Simulation summary

| Compound | Space group | Theory | Average volume per atom [Å^3/atom] | measured |
|---|---|---|---|---|
| monoclinic Zn3P2O8 | C2/c, no. 15 | PBE | 13.8 | volume 12.80 Å³/atom (diffraction) |
| trigonal InGaAlSb3 | P3m1, no. 156 | PBEsol | 30.8 | - |